crystal	space group	case	measured	method	remark	magnetic moment [μB per atom]
CrSeS	P3m1	on the lattice of VSeS	-	SCAN	-	0.77
FePd$_{4}$Zn	No. 123	shear strain of +2.4% between the [110] and [001] directions	-	PBEsol	not the ground state	0.00
Rh8Co	I4/mmm	at 4 GPa	-	BEEF-vdW	-	0.20
CrIn$_{12}$	No. 204	-	-	PBEsol+SOC	not the ground state	0.27
Fe$_{3}$MnPtNi$_{7}$	No. 47	-	-	r²SCAN+rVV10	-	1.57
SrCuMnGe$_{2}$	No. 119	-	-	HSEsol	-	0.82
VSnO$_{2}$	No. 166	-	-	LDA	-	0.46
BaCaMn$_{4}$As$_{4}$	No. 6	(001)-plane biaxial strain: -1%	-	PBEsol	doubtful: the result may have an error that comes from the set-up or the analysis	0.00
URhGa	No. 189	-	saturation moment per atom 0.39 μB (1.8 K, spontaneous magnetisation along c)	LDA	-	0.52
Co$_{2}$Pt	No. 63	parallel (FM) spin order	-	mBEEF	-	1.38
Ta$_{2}$Fe$_{3}$Al	No. 123	-	-	PBEsol	-	0.16
MoCo$_{5}$	No. 65	-	-	BEEF-vdW	-	0.86